## Cu$_4$SnSiO$_8$ (space group #10), under biaxial strain of -3% in the (001) plane
DFT-PBE results
E$_{strain}$: 15.45 meV per atom
mean biaxial stress (tension positive): -7.799 GPa

## LiZn$_2$InSe$_4$ (space group #121)
PET-OMAD-S (machine-learned potential) results
remark: without LO-TO splitting
ω$_{max}$(Γ): 389 cm⁻¹

## BaPbTi$_2$O$_6$ (space group #99)
DFT-PBE results
volume: 14.3 Å³ per atom

## vanadium pentasulfide (space group #65)
DFT-PBE results
enthalpy of formation: -0.40 eV/atom

## ZrTi$_3$O$_8$ (space group #3), 10 GPa
GFN1-xTB (tight binding) results
remark: doubtful: it relaxed to a cell whose proportions differ from the given one's by over 8%; without LO-TO splitting
ω$_{max}$(Γ): 755 cm⁻¹

## Hf2NbMoC4 (space group R3m)
DFT-PBE results
volume: 11.6 Å³ per atom

## SrZn$_2$Sb$_2$ (space group #164), 8 GPa
PET-MAD-S 1.6 (machine-learned potential) results
volume: 23.8 Å³ per atom
lab value: SrZn2Sb2 (P-3m1) at ambient pressure: volume = 27.06 Å³/atom (diffraction)

## InGaSb$_2$ (space group #166)
PET-MAD-S 1.6 (machine-learned potential) results
volume: 25.8 Å³ per atom

## ilmenite-type SnMnO$_3$, 2.5 GPa
PBEsol+U results
maximum local spin moment: 4.585 μ_B

## CuMnO$_2$ (space group #2), 2.5 GPa
LAK results
magnetic moment per atom: 0.00 Bohr magnetons per atom

## Ge$_7$Si$_5$ (space group #146)
MS2 results
remark: doubtful: it includes the strain energy of another functional's geometry
enthalpy of formation: 0.04 eV/atom

## In$_4$AlN$_4$As (space group #44)
PET-OMat-S (machine-learned potential) results
remark: without LO-TO splitting
ω$_{max}$(Γ): 549 cm⁻¹